Simulation summary

crystal & symmetry & case & functional & volume [Å³ per atom] & measured \\
\hline
monoclinic ordered Ba$_{0.5}$Sr$_{0.5}$Bi$_5$ & C2/m & - & HSE06 & 34 & - \\
BeCdGe2Bi4 & I-4 & - & HISS & 31 & - \\
wurtzite InAs & - & - & rMS-RPBEl & 29 & InAs (F-43m): volume = 27.79 Å³/atom (diffraction) \\
orthorhombic Ga$_2$S$_3$ & Imm2 & +1% biaxial strain in the (001) plane & r2SCAN & 22 & unstrained Ga2S3 (Cc): volume = 21.34 Å³/atom (294 K, diffraction) \\
orthorhombic ZrSe$_5$ & Cmcm & -0.8% uniaxial strain along [001] & r2SCAN+D3(BJ)-ATM & 26 & - \\
cubic TiRuTe & F-43m & - & WC & 19 & - \\
monoclinic YLu$_2$F$_3$Br$_6$ & C2/m & +1% uniaxial strain along [001] & HSE06+D3(BJ) & 27 & - \\
cubic NiAl$_7$ & Fm-3m & - & rSCAN & 15 & - \\